DFT results

ordered HfS0.5Se1.5 (space group P2/m, No. 10) by LDA → calculated E_gap 0.35 eV [measured: HfS0.5Se1.5 (alloy, P-3m1): band gap = 1.35 eV (300 K, optical absorption edge)]
copper(II) carbodiimide(1 0 0) surface (space group Cmcm, No. 63), 5.9 Å film by PBEsol → calculated E_gap 0.00 eV